Cu4Pd (No. 71)
functional: AM05
average DOS within approximately ±0.2 eV of the Fermi level: 0.322 states/eV per atom

ordered SnS0.5Se1.5 (No. 25)
functional: PET-OMat-S (machine-learned potential)
remark: doubtful: it includes the strain energy of another functional's geometry
formation energy per atom: -0.15 eV atom⁻¹

K6ZnCdH10 (I-42m), -2% biaxial strain in the (001) plane
functional: PBEsol
m_h* (harmonic average over directions): 1.824 m_e
strain energy: 1.543 meV per atom
average in-plane normal stress (+ tensile, − compressive): -0.628 GPa

alpha-TeO2 (P41212), +2% uniaxial strain along [001], other dimensions held
functional: HSE06
calculated E_g^dir: 4.214 eV
observed: unstrained TeO2 (alpha-TeO2 (paratellurite), P41212): smallest direct gap 3.79 eV (powder, diffuse reflectance spectroscopy)

CdLaCa (No. 107)
functional: SevenNet-l3i5 (machine-learned potential)
remark: doubtful: it relaxed to a cell whose proportions differ from the given one's by over 8%
formation energy per atom: -0.25 eV atom⁻¹

Al6SbAs5 (No. 146)
functional: GFN1-xTB (tight binding)
Hill-averaged shear modulus G_H: 25.00 GPa
VRH-averaged elastic modulus E: 66.61 GPa
stiffness matrix element C11: 101.1 GPa
stiffness matrix element C12: 56.74 GPa
stiffness matrix element C13: 37.11 GPa
stiffness matrix element C33: 131.6 GPa

CoTa (No. 62)
functional: r2SCAN
formation energy per atom: -0.14 eV atom⁻¹

SnHg2GeSb3P (No. 1)
functional: PBEsol
volume: 30.1 A^3/atom

Zn4CuCaBaGe3 (No. 115), (001) biaxial strain, ε_∥ = +3%, ε_⊥ = 0
functional: r2SCAN
mean distance to the closest neighbouring atom: 2.727 Å
minimum distance from Zn to its nearest neighbors: 2.485 Å
maximum first-shell Zn–neighbour separation r_max: 2.772 Å

K4HF3 (No. 221)
functional: PBEsol
remark: without LO-TO splitting
highest optical phonon frequency at Γ: 657 cm^-1

RuZrSi (No. 189), under +3.6% shear between [1-100] and [0001]
functional: LDA
average DOS within approximately ±0.2 eV of the Fermi level: 0.474 states/eV per atom

WMoPb2O8 (No. 82)
functional: r2SCAN
m_h* (harmonic average over directions): 1.388 m_e

Sn3GaIn2Ag2 (No. 21), (100) biaxial strain, ε_∥ = +2%, ε_⊥ = 0
functional: PET-OMat-S (machine-learned potential)
remark: doubtful: it relaxed to a cell whose proportions differ from the given one's by over 8%
strain energy: 5.080 meV per atom
average in-plane normal stress (+ tensile, − compressive): 1.645 GPa

Ge5Se6 (No. 166)
functional: r²SCAN+rVV10
density ρ: 5.682 g/cm³
mean distance to the closest neighbouring atom: 2.628 Å
a: 3.829 Å
lattice constant c: 57.78 Å
mean Ge-site bond distance (CN = 6): 2.761 Å

Sc2MnRu3 (P-3m1)
functional: r2SCAN
formation energy per atom: -0.38 eV atom⁻¹

AlNi5Re (No. 123)
functional: HSE06
calculated bandgap energy: 0.00 eV